First-principles data

| compound | space group | system | measured | theory | remark | calculated energy band gap [eV] |
|---|---|---|---|---|---|---|
| Ga6PAs5 | R3 | - | - | PBE0 | - | 2.14 |
| Cu4Ru3Ta3 | P3m1, no. 156 | - | - | DFT (LDA) | - | 0.00 |
| scheelite-type lead tungsten oxide | I41/a, no. 88 | +1% uniaxial strain along [001], other dimensions held | unstrained PbWO4 (I41/a): band gap 4.7 eV (thermoluminescence and photocurrent) | GLLB-SC | - | 5.24 |
| Mg3PN3 | P63/mmc, no. 194 | at 6 GPa | - | PBEsol+D3(BJ) | - | 0.00 |
| MoV3Nb2 | R-3m, no. 166 | -1% biaxial strain in the (0001) plane | - | r2SCAN+SOC | - | 0.00 |
| Zn4Ag3Mn | P4/mmm, no. 123 | - | - | PBEsol+DMFT | - | 0.00 |
| WMnPbO6 | P312, no. 149 | - | - | hybrid DFT (HSE06) | - | 1.93 |
| NiFe2TiO6 | R3 | - | - | hybrid DFT (HSE06) | doubtful | 2.72 |
| Ni2La2O5 | C2/c, no. 15 | at 6 GPa | - | DFT (r2SCAN) | - | 0.31 |
| SnCaCs2O4 | P2/m, no. 10 | - | - | WC | - | 1.95 |
| Ta7Ge | Pm-3, no. 200 | - | - | DFT (r2SCAN) | - | 0.00 |
| CrPtF6 | P-1 | spins alternating (001) planes | - | DFT (r2SCAN) | doubtful: the run may have ended in a false, metastable or unconverged electronic or spin state | 0.00 |
| SiAsH6F | R3m | - | - | RS-DDH | - | 7.69 |
| Bi2Na2O2SSe | P4mm, no. 99 | - | - | TASK | - | 2.00 |
| Ru2FeAl | Fm-3m | -1.6% biaxial strain in the (110) plane | - | hybrid DFT (HSE06) | not the ground state | 0.00 |
| PtTiHfS6 | Cm, no. 8 | - | - | BEEF-vdW | - | 0.80 |
| CuAl2-type dimolybdenum boride | - | +1% biaxial strain in the (001) plane | unstrained Mo2B (I4/mcm): band gap 0 eV (a metal, no gap) | DFT (PBEsol) | - | 0.00 |
| LiSrP | P63/mmc, no. 194 | on the lattice of SrLiAs | - | optPBE-vdW | - | 1.47 |
| Ag3AsO3 | R3c, no. 161 | -0.75% biaxial strain in the (0001) plane | - | DFT (PBEsol) | - | 1.84 |
| Hf2SrBaO6 | P4/mmm, no. 123 | - | - | HSE06@PBE | - | 5.43 |
| PtMg2Sr | Cmcm, no. 63 | - | - | v2-sregTM | - | 0.00 |
| Rh2NiZr | Pmmm, no. 47 | - | - | revTPSS | - | 0.00 |
| SnBe2GePAs3 | P1, no. 1 | at 1.5 GPa | - | optB86b-vdW | - | 0.66 |
| In4AgNi3 | Im-3m, no. 229 | +0.75% shear strain between [001] and [110] | - | DFT (PBEsol) | - | 0.00 |
| Bi4HgZnRb4Cs4 | C2/m, no. 12 | - | - | hybrid DFT (HSE06) | - | 0.85 |
| OsO2F4 | P61, no. 169 | +1.5% biaxial strain in the (0001) plane, other dimensions held | - | HSE06+D3(BJ) | - | 3.87 |
| Pt2HfSe5Te | Cm, no. 8 | - | - | optB88-vdW | - | 0.48 |
| Cd5Ir6Al | Immm | - | - | N12 | - | 0.00 |
| Ta2NiCl12 | P-1, no. 2 | -2.4% uniaxial strain along [100] | - | evGW0@r2SCAN | - | 4.59 |
| Mn2Al2BaO8 | P-3, no. 147 | - | - | LDA+U | - | 0.24 |
| TlCdN3O6 | R3, no. 146 | - | - | DD-RSH-CAM | - | 6.09 |
| InAu6Sb | Pmm2, no. 25 | +3% uniaxial strain along [100], other dimensions held | - | DFT (PBEsol) | - | 0.00 |